At the DFT (PBEsol) level, AlInNSb in Cm shows a lattice constant a of 17.05 Å, a lattice constant b of 3.222 Å, a lattice constant c of 5.791 Å, a density of 5.895 g/cm³, a mean distance to the nearest neighbour of 2.174 Å and a β of the conventional cell of 100.4 °.
At the DFT (PBE) level, Sn2Ni3Sb2 in C2/m (-1% biaxial strain parallel to (001)) shows a lattice constant a of 12.22 Å, a lattice constant b of 4.054 Å, a lattice constant c of 5.355 Å, a density of 8.426 g/cm³, a mean distance to the nearest neighbour of 2.582 Å and a shortest distance from Sn to its first shell of neighbours of 2.639 Å.
At the DFT (PBE) level, AuYO2 in P6_3/mmc (+3% biaxial strain parallel to (0001)) shows a lattice constant a of 3.689 Å, a lattice constant c of 11.88 Å, a density of 7.539 g/cm³, a mean distance to the nearest neighbour of 2.104 Å, a shortest distance from O to its first shell of neighbours of 2.030 Å and a longest distance from O to its first shell of neighbours of 2.328 Å.
According to DFT (PBE), VCdAgO4 in Pnma (uniaxial [001] strain of -2.4%) has a lattice constant a of 10.12 Å, a lattice constant b of 7.118 Å, a lattice constant c of 5.391 Å, a density of 5.736 g/cm³, a mean distance to the nearest neighbour of 1.895 Å and a shortest distance from O to its first shell of neighbours of 1.707 Å. When VCdAgO4 (Pnma) is measured, a = 9.786, b = 6.994, c = 5.439 Å (diffraction, on the paper's own axes).
According to DFT (PBE), tetragonal strontium hafnium oxide (-1.6% biaxial strain parallel to (001)) has a lattice constant a of 5.686 Å, a lattice constant c of 8.397 Å, a density of 7.684 g/cm³, a mean distance to the nearest neighbour of 2.179 Å, a shortest distance from O to its first shell of neighbours of 2.063 Å and a longest distance from O to its first shell of neighbours of 2.099 Å. As measured, unstrained SrHfO3 (orthorhombic perovskite, Pnma) has a density of 7.6 g/cm³.
At the DFT (PBE) level, Nb2CN in P4/nmm shows a lattice constant a of 3.141 Å, a lattice constant c of 8.951 Å, a density of 7.967 g/cm³, a mean distance to the nearest neighbour of 2.207 Å, a shortest distance from N to its first shell of neighbours of 2.221 Å and a longest distance from N to its first shell of neighbours of 2.278 Å.
At the DFT (r2SCAN) level, CoPdSi4 in R-3m (-1% uniaxial strain along [0001]) shows a lattice constant a of 3.857 Å, a lattice constant c of 39.21 Å, a density of 5.476 g/cm³, a mean distance to the nearest neighbour of 2.321 Å, a shortest distance from Co to its first shell of neighbours of 2.214 Å and a longest distance from Co to its first shell of neighbours of 2.358 Å.
At the DFT (PBEsol) level, Si2GeO6 in C2 (+1.2% biaxial strain parallel to (001)) shows a lattice constant a of 8.760 Å, a lattice constant b of 4.981 Å, a lattice constant c of 5.497 Å, a density of 3.113 g/cm³, a mean distance to the nearest neighbour of 1.650 Å and a shortest distance from Ge to its first shell of neighbours of 1.758 Å.
According to DFT (PBEsol), PdPtIr2Si4 in Pm has a lattice constant a of 5.422 Å, a lattice constant b of 3.524 Å, a lattice constant c of 6.027 Å, a density of 11.51 g/cm³, a mean distance to the nearest neighbour of 2.400 Å and a β of the conventional cell of 90.10 °.
At the DFT (r2SCAN) level, TaN (tantalum(III) nitride) in P6_3/mmc (-1.5% biaxial strain parallel to (0001)) shows a lattice constant a of 2.863 Å, a lattice constant c of 5.935 Å, a density of 15.37 g/cm³, a mean distance to the nearest neighbour of 2.221 Å, a shortest distance from N to its first shell of neighbours of 2.221 Å and a longest distance from N to its first shell of neighbours of 2.221 Å. When unstrained TaN (P63/mmc) is measured, a = 3.048, c = 4.918 Å (diffraction). When unstrained TaN (phase not stated) is measured, the density is 13800 kg/m³.
According to DFT (PBEsol), Ru2TaTi in P4/mmm (uniaxial [001] strain of -0.5%) has a lattice constant a of 3.080 Å, a lattice constant c of 6.223 Å, a density of 12.12 g/cm³, a mean distance to the nearest neighbour of 2.661 Å, a shortest distance from Ti to its first shell of neighbours of 2.644 Å and a longest distance from Ti to its first shell of neighbours of 2.644 Å.
According to DFT (r2SCAN), laffittite (HgAgAsS3) has a lattice constant a of 6.697 Å, a lattice constant b of 11.35 Å, a lattice constant c of 7.845 Å, a density of 5.849 g/cm³, a mean distance to the nearest neighbour of 2.344 Å and a β of the conventional cell of 114.0 °. Measurements on it find a = 6.643, c = 7.732 Å (X-ray diffraction, on the paper's own axes) and a density of 6.15 g/cm³ (laffittite, calculated from lattice parameters, X-ray).
According to DFT (PBEsol), SnZrCa2O6 in Pmm2 has a lattice constant a of 4.030 Å, a lattice constant b of 8.060 Å, a lattice constant c of 4.206 Å, a density of 4.692 g/cm³ and a mean distance to the nearest neighbour of 2.091 Å.
At the DFT (PBEsol) level, ordered NiSi0.75Ge0.25 in Pm (-2.4% biaxial strain parallel to (010)) shows a lattice constant a of 5.056 Å, a lattice constant b of 3.465 Å, a lattice constant c of 5.450 Å, a density of 6.810 g/cm³, a mean distance to the nearest neighbour of 2.270 Å and a shortest distance from Ge to its first shell of neighbours of 2.313 Å.
At the DFT (PBEsol) level, Ti3NbC4 in Pmmm (+2.4% biaxial strain parallel to (001)) shows a lattice constant a of 3.145 Å, a lattice constant b of 4.440 Å, a lattice constant c of 6.056 Å, a density of 5.587 g/cm³, a mean distance to the nearest neighbour of 2.176 Å and a shortest distance from Ti to its first shell of neighbours of 2.167 Å.
According to DFT (r2SCAN), orthorhombic plumbous chloride has a lattice constant a of 7.659 Å, a lattice constant b of 4.549 Å, a lattice constant c of 9.160 Å, a density of 5.788 g/cm³, a mean distance to the nearest neighbour of 2.857 Å and a shortest distance from Cl to its first shell of neighbours of 2.835 Å. Experiment gives it a = 7.608, b = 4.525, c = 9.03 Å (on the paper's own axes) and a density of 5.99 g/cm³.